DFT results

DFT-PBEsol run on intermetallic ScZr₅ in Cm, 1 GPa finished: V/N = 22.3 Å3/atom
DFT (r2SCAN) run on zirconium palladium germanide (ZrPd₃Ge₄) in Pm finished: V/N = 17.5 Å3/atom
PET-OMat-S (machine-learned potential) run on Magnéli phase Ti₉O₁₇, +2% equibiaxial strain in (010) finished: V/N = 11.1 Å3/atom [expt.: unstrained Ti9O17 (P-1): volume = 10.53 Å³/atom (diffraction)]
optB88-vdW run on CrSbBi in C2/m, on the lattice of MoSbBi finished: near-Fermi-level density of states (DOS, window half-width ≈ 0.2 eV) = 0.762 states/eV per atom
r2SCAN+rVV10 run on nickel lithium phosphide (Ni₅LiP) in P4/mmm, ε_[110] = +1.5%, uniaxial finished: net spin moment = 0.17 μB per atom
r2SCANh run on HoSCl in Pmmn, 2 GPa finished: net spin moment = 1.33 μB per atom
DFT (LDA) run on Ga5SeS4 in Immm (remark: doubtful: it includes the strain energy of another functional's geometry) finished: heat of formation = -0.52 eV atom⁻¹
rev-vdW-DF2 run on nitrogen (N) in Immm, 4.5 GPa finished: onset energy of strong light absorption (abs. coeff. 10/μm) = 6.872 eV, R(589 nm) = 5.714 %, refractive index n (λ = 589 nm) = 1.628, optical extinction coefficient at a wavelength of 589 nm = 0.000, refractive index n (λ = 193 nm) = 2.007, optical extinction coefficient at a wavelength of 193 nm = 0.000 [expt.: N2 (solid) at ambient pressure: refractive index = 1.22 (at 488 nm, 60 K)]
DFT (r2SCAN) run on intermetallic PtPd₃ in Cmmm finished: V/N = 15.0 Å3/atom
DFT-PBEsol run on CrZrSi₄C₆ in Pmm2 finished: V/N = 11.2 Å3/atom
PET-OMAD-S (machine-learned potential) run on Nb₆C₅N in P3̄1m, -1.5% equibiaxial strain in (0001) finished: V/N = 10.6 Å3/atom
TM run on Al₃In₃P₅Sb in P3m1, +1.5% equibiaxial strain in (101̄0) finished: theoretical bandgap = 0.00 eV
r2SCAN+SOC run on tantalum niobium molybdenum carbide (TaNb₆MoC₄) in P3m1 finished: near-Fermi-level density of states (DOS, window half-width ≈ 0.4 eV) = 0.388 states/eV per atom
DFT-PBEsol run on magnesium zirconium carbide (MgZr₃C) in Pm3̄m finished: softest optical mode frequency at q = 0 (negative if unstable) = 173.6 1/cm
PET-MAD-S 1.6 (machine-learned potential) run on palladium bismuth telluride (Pd₆BiTe₂) in I4mm finished: bulk elastic modulus = 93 GPa
MACE-MPA-0 (machine-learned potential) run on intermetallic TiPd₂In in P4/mmm finished: V/N = 17.2 Å3/atom